First-principles data

We ran PBE+D3(BJ) on AlB4As5 [Fmm2] and found that its ΔH_f is 0.58 eV atom⁻¹.
As measured, unstrained CuCl (F-43m) has a highest zone-centre phonon of 173 cm⁻¹ (single crystal, 80 K, Raman). When wurtzite copper monochloride (-0.5% biaxial strain in the (0001) plane) is calculated with PBE (remark: without LO-TO splitting), the ω_max(Γ) is 250 cm-1.
We ran MACE-MPA-0 (machine-learned potential) on Y₂Sc₃N₅ [No. 12] and found that its G_H is 144.7 GPa and its Young's modulus (Voigt–Reuss–Hill average) is 346.1 GPa.
We ran PET-OMAD-S+D3(BJ) (machine-learned potential) on Sc₂HgS₄ [No. 111] (remark: without LO-TO splitting) and found that its ω_max(Γ) is 370 cm-1.
When unstrained TaNO (P21/c) is measured, the band gap is 2.5 eV. When beta-TaNO (-1.2% uniaxial strain along [001]) is calculated with PBE0@PBE, the theoretical E_g is 3.93 eV.
We ran PBE on Sn₂Sb₂Se₅ [No. 8] (-3% uniaxial strain along [100], other dimensions held) and found that its strain energy per atom is 5.328 meV per atom and its uniaxial normal stress (compression negative) is -1.921 GPa.
In the lab, AlN (F-43m) shows a highest zone-centre phonon of 646 cm⁻¹ (film, infrared spectroscopic ellipsometry). When aluminium nitride (AlN) (+2% uniaxial strain along [0001]) is calculated with PBE+D2 (remark: without LO-TO splitting), the ω_max(Γ) is 703 cm-1.
When MgSnGe₂N₄ [No. 8] is calculated with LDA, the volume per atom is 13.2 A^3/atom.
When HfMg₄SiO₈ [No. 12] (at 8 GPa) is calculated with PBE, the average electron effective mass is 0.45 mₑ.
When PbVN2 [R-3m] (at 8 GPa) is calculated with PBEsol, the unit-cell edge length a is 2.951 Å, the unit-cell edge length c is 18.95 Å, the mass density is 9.978 g cm⁻³, the ⟨d_NN⟩ is 2.177 Å, the minimum first-shell distance around N is 1.997 Å and the first-shell N bond distance (max.) is 1.997 Å.
When W3Mo2N5 [Cm] is calculated with r2SCAN, the unit-cell edge length a is 7.562 Å, the unit-cell parameter b is 2.858 Å, the unit-cell edge length c is 9.961 Å, the mass density is 13.30 g cm⁻³, the ⟨d_NN⟩ is 2.144 Å and the interaxial angle β in the conventional cell is 109.3 deg.
When AlGa₂PAs₂ [No. 5] (+1.5% biaxial strain in the (001) plane) is calculated with PBEsol, the unit-cell edge length a is 5.679 Å, the unit-cell parameter b is 17.02 Å, the unit-cell edge length c is 5.513 Å, the mass density is 4.328 g cm⁻³, the ⟨d_NN⟩ is 2.409 Å and the minimum first-shell distance around As is 2.455 Å.
We ran MACE-MPA-0 (machine-learned potential) on a freestanding sheet of vanadium(IV) sulfide (VS₂) (on the lattice of SnS2) (remark: without LO-TO splitting) and found that its ω_max(Γ) is 235 cm-1.
We ran HSE06@PBE on Al₄GaInN₆ [No. 8] (-2.25% uniaxial strain along [100]) and found that its theoretical E_g is 3.67 eV.
When SrZrO2Br2 [P4mm] is calculated with PBE+D3(BJ), the theoretical E_g is 2.16 eV.
When ordered Hf₀.₅Zr₀.₅O₂ [No. 115] is calculated with PBEsol, the unit-cell edge length a is 3.567 Å, the unit-cell edge length c is 5.160 Å, the mass density is 8.442 g cm⁻³ and the ⟨d_NN⟩ is 2.062 Å.
When ordered AlAs₀.₅Sb₀.₅ [No. 160] (+2.4% biaxial strain in the (10-10) plane, other dimensions held) is calculated with SevenNet-0 (machine-learned potential), the strain energy per atom is 11.40 meV per atom and the average in-plane stress (tensile positive) is 2.695 GPa.
When PbBi₂Ba [No. 123] is calculated with BLYP (remark: doubtful), the average band velocity magnitude at E_F is 5.608 10⁵ m/s.
When Ga2SeS [P-6m2] (-0.8% uniaxial strain along [1-100]) is calculated with PBE+D3(BJ), the average transverse strain is 0.197 %.
When ordered InGa₀.₅Al₀.₅S₃ [No. 187] (at 0.5 GPa) is calculated with PBE, the theoretical E_g is 0.29 eV.
When Al₃GaIn₂N₆ [No. 8] (+0.75% biaxial strain in the (001) plane) is calculated with PBEsol, the hole effective mass (harmonic mean over directions) is 1.400 mₑ, the strain energy per atom is 1.229 meV per atom and the average in-plane stress (tensile positive) is 2.269 GPa.
We ran PBEsol on MgZnSn2O6 [R3] (-2.4% biaxial strain in the (0001) plane) and found that its theoretical E_g is 2.11 eV.
We ran SevenNet-l3i5 (machine-learned potential) on ZrHfCN [No. 160] (-1.5% biaxial strain in the (0001) plane) and found that its volume per atom is 12.2 A^3/atom.
When MoZrN₂ [No. 187] is calculated with r2SCAN+SOC, the DOS within ~0.2 eV of E_F is 0.356 states/eV per atom and the average band velocity magnitude at E_F is 2.555 10⁵ m/s.